ordered Al0.75Ga0.25Sb (space group P-43m, cubic) was studied in DFT (PBE), where its average volume per atom equals 30 Å3/atom.
LaAl2Pb2 (space group P-3m1, trigonal) was studied in SevenNet-0 (machine-learned potential), where its Hill shear modulus equals 12.84 GPa, its modulus of elasticity (Hill average) equals 35.07 GPa, its elastic stiffness coefficient c11 equals 63.22 GPa, its elastic stiffness coefficient c12 equals 34.00 GPa, its elastic stiffness coefficient c13 equals 32.04 GPa and its elastic stiffness coefficient c33 equals 68.45 GPa.
A sheet of Pb2SeS was studied in HSE06 hybrid DFT (remark: doubtful), where its ionization energy equals 7.1 eV.
The (110) face of Ti2TaAl3 (space group Pmmm, orthorhombic) (6.9 Å thick layer) was studied in RPBE, where its vacuum work function equals 4.1 eV.
A neutral vacant Sr site (Va_Sr) in SrTiO3 (space group P4/mmm, tetragonal) (30-atom simulation cell, +1.5% equibiaxial strain parallel to (001)) was studied in DFT (PBEsol), where its average outward displacement of the defect's nearest neighbors equals 0.074 Å and its maximum host-atom displacement Δr_max equals 0.090 Å.
Pb substituting for Na in Cs2Na2PBr (space group P4mm) (12.5% Pb) was studied in DFT (PBE), where its net magnetic moment of the simulation cell (spin only) equals 1 μ_B and its largest single-site spin moment (m_max) equals 0.104 μ_B.
A Zn dopant on a Bi site (Zn_Bi) (site 1 of 2) in ScBi2FeO6 (space group R3, rhombohedral) (1 out of 6) was studied in DFT (PBE) (remark: doubtful: the moment doesn't fit the electron count, so bands are partly filled on this k-mesh), where its net magnetic moment of the simulation cell (spin only) equals 12.34 μ_B and its largest single-site spin moment (m_max) equals 3.946 μ_B.
The (110) face of CoPt2Ni (space group Pmmm, orthorhombic) (8.7 Å thick layer) was studied in DFT (PBEsol) (remark: doubtful: it includes the strain energy of another functional's geometry), where its specific surface energy equals 2.1 J m⁻².
ordered NiGe0.5Si0.5 (space group Pmc21, orthorhombic) was studied in DFT (PBE), where its electronic density of states near the Fermi level (within about 0.2 eV) equals 0.306 states/eV per atom.
The (111) face of NiCu2 (space group Fm-3m, cubic) (15.9 Å thick layer) was studied in PET-OMat-S (machine-learned potential), where its specific surface energy equals 1.2 J m⁻².
NaNbO3 (space group R3m, rhombohedral) was studied in DFT-LDA, where its computed bandgap energy equals 2.1 eV. Measurements on NaNbO3 (Pbcm) find a band gap of 3.28 eV (approximate).
A neutral H interstitial (H_i) in ordered Sn0.2Si0.8C (space group P3m1, trigonal) (40-site supercell) was studied in DFT (PBE), where its maximum host-atom displacement Δr_max equals 0.272 Å.
Within HSE03, a Zn dopant on a Cd site (Zn_Cd) in CaCd2P2 (space group P-3m1, trigonal) (1 out of 12) is found to have a computed max. energy gap near EF of 1.594 eV and a computed energy separation between the highest filled and lowest empty states of 1.594 eV. Measurements on undoped CaCd2P2 (P-3m1) find a band gap of 1.58 eV (powder, photoluminescence).
Within r2SCAN meta-GGA, an As dopant on a S site (As_S) in sphalerite (ZnS) (1 out of 16) is found to have a unit-cell parameter a of 5.405 Å, an avg. dopant–NN distance (4 neighbors) of 2.379 Å and a ΔV_atom/V_atom of 0.980 %.
Ag3PS4 (space group Pmn21, orthorhombic) was studied in HSE06@PBE, where its computed bandgap energy equals 2.2 eV. When it is measured, the band gap is 2.43 eV (powder, diffuse reflectance).
Within DFT (PBEsol), cotunnite-type CaH2 (space group Pnma, orthorhombic) is found to have an average volume per atom of 11 Å3/atom. Experimentally, it has a volume of 12.23 Å³/atom (293 K, diffraction).
An Au dopant on an Ag site (Au_Ag) in Li2AgSn (space group F-43m, cubic) (1 out of 8) was studied in LAK (remark: doubtful: it includes the strain energy of another functional's geometry), where its energy of substitution equals -0.7 eV.
The (010) surface of GaAl2PAs2 (space group Imm2) (18.0 Å film) was studied in SCAN, where its electron affinity χ equals 4.2 eV.
TaNb (space group Cmmm) was studied in DFT (PBEsol), where its electronic density of states near the Fermi level (within about 0.2 eV) equals 1.383 states/eV per atom and its Fermi-surface average of vF equals 5.442 10⁵ m/s.
ordered Hf0.5Zr0.5O2 (space group Pc, monoclinic) was studied in r2SCAN meta-GGA, where its E_f equals -3.8 eV per atom.
A neutral N vacancy in InAlNSb (space group R3m) (28-atom cell) was studied in DFT (PBE), where its average outward displacement of the defect's nearest neighbors equals -0.960 Å and its maximum host-atom displacement Δr_max equals 0.960 Å.
Within RPBE, Li4Pt4ZnGa7 (space group Fd-3m, cubic) (far configuration) (remark: doubtful) is found to have an electronic density of states near the Fermi level (within about 0.4 eV) of 0.240 states/eV per atom.
Within MACE-MPA-0 (machine-learned potential), a neutral vacant Ta site (Va_Ta) in ilmenite-type LiTaO3 (40-atom supercell, elemental reference states) is found to have an energy of formation of 15.3 eV.
ScAl2In3N6 (space group Cm, monoclinic) was studied in DFT (PBEsol), where its Hill shear modulus equals 62.88 GPa, its modulus of elasticity (Hill average) equals 166.2 GPa, its max. Γ phonon freq. (computed cell) equals 673.7 cm⁻¹, its excess enthalpy over a mechanical mixture of R3m ScInN2 and R3m AlInN2 equals -3.591 meV atom⁻¹, its Poisson's ratio (Voigt–Reuss–Hill average) equals 0.322 and its longitudinal sound velocity vl (polycrystalline) equals 6.640 km/s.